{"compound": "NbTaSi2", "space_group": "P4/mmm", "method": "LDA", "elastic modulus C13 [GPa]": 47.43, "elastic modulus C33 [GPa]": 421.3, "elastic modulus C44 [GPa]": 30.09, "Poisson's ratio (Hill)": 0.324, "v_L (polycrystal) [km/s]": 5.601, "polycrystalline shear wave velocity [km/s]": 2.861}
{"compound": "AgLuP2Zn", "space_group": "P3m1", "method": "PBEsol", "elastic modulus C13 [GPa]": 62.48, "elastic modulus C33 [GPa]": 155.6, "elastic modulus C44 [GPa]": 35.84, "Poisson's ratio (Hill)": 0.299, "v_L (polycrystal) [km/s]": 4.597, "polycrystalline shear wave velocity [km/s]": 2.459}
{"compound": "ordered Ga0.5Al0.5As0.5Sb0.5", "space_group": "R3m", "method": "LDA", "elastic modulus C13 [GPa]": 31.35, "elastic modulus C33 [GPa]": 128.6, "elastic modulus C44 [GPa]": 33.12}
{"compound": "AsB3PSb", "space_group": "P3m1", "method": "PBEsol", "elastic modulus C13 [GPa]": 43.12, "elastic modulus C33 [GPa]": 327.0, "elastic modulus C44 [GPa]": 103.0, "Poisson's ratio (Hill)": 0.165, "Vickers hardness H_V from an empirical formula [GPa]": 17.26, "v_L (polycrystal) [km/s]": 7.533}
{"compound": "N2SiZn", "space_group": "R3m", "method": "PBEsol+D3", "elastic modulus C13 [GPa]": 98.31, "elastic modulus C33 [GPa]": 373.8, "elastic modulus C44 [GPa]": 64.07}
{"compound": "HfTe2", "space_group": "P-3m1", "method": "PBE+D3(BJ)", "elastic modulus C13 [GPa]": 13.93, "elastic modulus C33 [GPa]": 55.38, "elastic modulus C44 [GPa]": 22.60, "Poisson's ratio (Hill)": 0.188}
{"compound": "MoSeTe", "space_group": "P6_3mc", "method": "rev-vdW-DF2", "elastic modulus C13 [GPa]": 12.94, "elastic modulus C33 [GPa]": 52.29, "elastic modulus C44 [GPa]": 19.31, "Poisson's ratio (Hill)": 0.205}
{"compound": "C2HfTa", "space_group": "P-4m2", "method": "vdW-DF", "elastic modulus C13 [GPa]": 147.6, "elastic modulus C33 [GPa]": 262.8, "elastic modulus C44 [GPa]": 76.87, "Poisson's ratio (Hill)": 0.335, "v_L (polycrystal) [km/s]": 5.158, "polycrystalline shear wave velocity [km/s]": 2.567}
{"compound": "ordered ZnSe0.5Te0.5", "space_group": "P3m1", "method": "PBEsol+U", "elastic modulus C13 [GPa]": 31.89, "elastic modulus C33 [GPa]": 108.7, "elastic modulus C44 [GPa]": 20.59}
{"compound": "InN2Y", "space_group": "R-3m", "method": "PBE", "elastic modulus C13 [GPa]": 81.00, "elastic modulus C33 [GPa]": 284.4, "elastic modulus C44 [GPa]": 60.91, "Poisson's ratio (Hill)": 0.290, "v_L (polycrystal) [km/s]": 6.098, "polycrystalline shear wave velocity [km/s]": 3.316}
{"compound": "ordered Mg0.25Cd0.75S0.5Se0.5", "space_group": "P3m1", "method": "PBEsol", "elastic modulus C13 [GPa]": 39.48, "elastic modulus C33 [GPa]": 87.61, "elastic modulus C44 [GPa]": 13.91, "Poisson's ratio (Hill)": 0.366, "v_L (polycrystal) [km/s]": 4.039, "polycrystalline shear wave velocity [km/s]": 1.858}
{"compound": "CaHgOS", "space_group": "P6_3mc", "method": "PBEsol", "elastic modulus C13 [GPa]": 50.42, "elastic modulus C33 [GPa]": 104.0, "elastic modulus C44 [GPa]": 14.76, "Poisson's ratio (Hill)": 0.366, "v_L (polycrystal) [km/s]": 3.954, "polycrystalline shear wave velocity [km/s]": 1.815}
{"compound": "CsS2O6", "space_group": "R-3m", "method": "PBE", "elastic modulus C13 [GPa]": 71.65, "elastic modulus C33 [GPa]": 231.7, "elastic modulus C44 [GPa]": 36.35, "Poisson's ratio (Hill)": 0.293, "v_L (polycrystal) [km/s]": 6.515, "polycrystalline shear wave velocity [km/s]": 3.523}
{"compound": "ordered CaCl1.5Br0.5", "space_group": "P3m1", "method": "PBE+D3(BJ)", "elastic modulus C13 [GPa]": 8.64, "elastic modulus C33 [GPa]": 17.68, "elastic modulus C44 [GPa]": 5.61}
{"compound": "ordered Mg0.25Cd0.25Zn0.5O", "space_group": "P3m1", "method": "PBEsol", "elastic modulus C13 [GPa]": 106.5, "elastic modulus C33 [GPa]": 183.9, "elastic modulus C44 [GPa]": 25.12, "Poisson's ratio (Hill)": 0.398, "v_L (polycrystal) [km/s]": 5.676, "polycrystalline shear wave velocity [km/s]": 2.333}
{"compound": "ordered AlTe0.25Se0.5S0.25", "space_group": "P3m1", "method": "PBE+D3(BJ)", "elastic modulus C13 [GPa]": 9.82, "elastic modulus C33 [GPa]": 35.05, "elastic modulus C44 [GPa]": 9.33}
{"compound": "CMoSiW", "space_group": "P3m1", "method": "PBE", "elastic modulus C13 [GPa]": 184.0, "elastic modulus C33 [GPa]": 536.3, "elastic modulus C44 [GPa]": 209.6, "Poisson's ratio (Hill)": 0.254, "v_L (polycrystal) [km/s]": 6.776, "polycrystalline shear wave velocity [km/s]": 3.891}
{"compound": "Tl2BrI", "space_group": "P4/mmm", "method": "BLYP", "elastic modulus C13 [GPa]": 5.93, "elastic modulus C33 [GPa]": 28.49, "elastic modulus C44 [GPa]": 3.65}
{"compound": "GaNi2PTi2", "space_group": "R3m", "method": "PBE", "elastic modulus C13 [GPa]": 85.70, "elastic modulus C33 [GPa]": 271.1, "elastic modulus C44 [GPa]": 74.29}
{"compound": "AlN2Y", "space_group": "P4/mmm", "method": "PBEsol", "elastic modulus C13 [GPa]": 101.2, "elastic modulus C33 [GPa]": 365.2, "elastic modulus C44 [GPa]": 147.7}
{"compound": "GaO3Y", "space_group": "P6_3/mmc", "method": "PBE", "elastic modulus C13 [GPa]": 133.8, "elastic modulus C33 [GPa]": 228.4, "elastic modulus C44 [GPa]": 101.0, "Poisson's ratio (Hill)": 0.308, "v_L (polycrystal) [km/s]": 6.855, "polycrystalline shear wave velocity [km/s]": 3.614}
{"compound": "HfN8Si5", "space_group": "R-3m", "method": "GFN1-xTB (tight binding)", "elastic modulus C13 [GPa]": 130.1, "elastic modulus C33 [GPa]": 430.0, "elastic modulus C44 [GPa]": 143.4, "Poisson's ratio (Hill)": 0.220, "v_L (polycrystal) [km/s]": 8.877, "polycrystalline shear wave velocity [km/s]": 5.316}
{"compound": "CHfNSi", "space_group": "P4/mmm", "method": "PBE", "elastic modulus C13 [GPa]": 119.6, "elastic modulus C33 [GPa]": 447.2, "elastic modulus C44 [GPa]": 75.92, "Poisson's ratio (Hill)": 0.260, "v_L (polycrystal) [km/s]": 6.338, "polycrystalline shear wave velocity [km/s]": 3.609}
{"compound": "wurtzite InP", "space_group": "P6_3mc", "method": "PBEsol", "elastic modulus C13 [GPa]": 36.62, "elastic modulus C33 [GPa]": 130.2, "elastic modulus C44 [GPa]": 26.46, "Poisson's ratio (Hill)": 0.294, "Vickers hardness H_V from an empirical formula [GPa]": 4.825, "v_L (polycrystal) [km/s]": 4.788, "experiment": "InP (F-43m): Poisson's ratio 0.292 (isotropic average of measured elastic constants), microindentation hardness 540 kgf/mm², longitudinal speed of sound 5.13 km/s"}
{"compound": "ordered AlTe0.5Se0.5", "space_group": "R3m", "method": "PBE+D3(BJ)", "elastic modulus C13 [GPa]": 10.81, "elastic modulus C33 [GPa]": 33.52, "elastic modulus C44 [GPa]": 9.17, "Poisson's ratio (Hill)": 0.249}
{"compound": "ordered Ta0.5Nb0.5N", "space_group": "P-6m2", "method": "PBEsol", "elastic modulus C13 [GPa]": 179.5, "elastic modulus C33 [GPa]": 660.6, "elastic modulus C44 [GPa]": 212.8, "Poisson's ratio (Hill)": 0.242, "v_L (polycrystal) [km/s]": 7.300, "polycrystalline shear wave velocity [km/s]": 4.260}
{"compound": "β-InSe", "method": "PBE+D3(BJ)", "elastic modulus C13 [GPa]": 12.02, "elastic modulus C33 [GPa]": 36.97, "elastic modulus C44 [GPa]": 8.53}
{"compound": "In2SeS", "space_group": "P-3m1", "method": "PBE+D3(BJ)", "elastic modulus C13 [GPa]": 13.23, "elastic modulus C33 [GPa]": 37.44, "elastic modulus C44 [GPa]": 9.38, "Poisson's ratio (Hill)": 0.274}
{"compound": "ScYAlN3", "space_group": "P3m1", "method": "optB88-vdW", "elastic modulus C13 [GPa]": 87.67, "elastic modulus C33 [GPa]": 414.7, "elastic modulus C44 [GPa]": 120.5}
{"compound": "ordered Sr0.5Ca0.5O", "space_group": "R-3m", "method": "PBE", "elastic modulus C13 [GPa]": 51.51, "elastic modulus C33 [GPa]": 180.9, "elastic modulus C44 [GPa]": 62.67}
{"compound": "delta′-NNb", "space_group": "P6_3/mmc", "system": "P63/mmc before relaxation", "method": "r2SCAN", "elastic modulus C13 [GPa]": 162.8, "elastic modulus C33 [GPa]": 670.6, "elastic modulus C44 [GPa]": 210.9, "Poisson's ratio (Hill)": 0.233, "v_L (polycrystal) [km/s]": 8.647, "polycrystalline shear wave velocity [km/s]": 5.102, "experiment": "NNb (hexagonal epsilon-NNb, P63/mmc): Poisson's ratio 0.272 (ceramic, 300 K, ultrasonic interferometry), longitudinal speed of sound 8.77 km/s (ceramic, 300 K, ultrasonic interferometry), transverse speed of sound 4.91 km/s (ceramic, 300 K, ultrasonic interferometry)"}
{"compound": "chalcopyrite As2MgSi", "space_group": "I-42d", "method": "PBEsol", "elastic modulus C13 [GPa]": 53.21, "elastic modulus C33 [GPa]": 68.07, "elastic modulus C44 [GPa]": 40.99, "Poisson's ratio (Hill)": 0.311, "v_L (polycrystal) [km/s]": 5.241, "polycrystalline shear wave velocity [km/s]": 2.744}